With r2SCAN+rVV10, we obtain for monoclinic ordered SiTe0.5S1.5 (space group P2_1/c, monoclinic) a V/N of 26.6 Å3/atom. With r2SCAN, we obtain for Ti2Nb3Cd5 (space group Amm2) a V/N of 19.4 Å3/atom. Calculations on Li4Ir (space group I4/m) with PBEsol yield a V/N of 13.7 Å3/atom. When MnGa2S4 (C2/c) is measured, the volume is 20.77 Å³/atom (diffraction). Calculations on defect chalcopyrite MnGa2S4 with r2SCAN yield a V/N of 21.9 Å3/atom. With r2SCAN+rVV10, we obtain for monoclinic CdSn2O5 (space group C2/c, monoclinic) a V/N of 13.0 Å3/atom. With r2SCAN+rVV10, we obtain for HgCd3As2Br2 (space group Pmma) a V/N of 29.7 Å3/atom. Calculations on monoclinic Cu3HfO4 (space group C2/m, monoclinic) with r2SCAN yield a V/N of 13.0 Å3/atom. With r2SCAN+rVV10, we obtain for cubic Zr3Zn (space group Pm-3m, cubic) a V/N of 20.2 Å3/atom. Calculations on hexagonal Ni8Mn4OS11 (space group P6_3mc, hexagonal) with r2SCAN yield a V/N of 14.6 Å3/atom. With r2SCAN, we obtain for defect pyrochlore CsW2O6 a V/N of 15.3 Å3/atom. Calculations on Cu4Mg3MoO8 (space group R-3m) with r2SCAN+U yield a V/N of 11.6 Å3/atom. With r2SCAN, we obtain for tetragonal Y2Ir3Ge5 (space group P4mm, tetragonal) a V/N of 18.2 Å3/atom.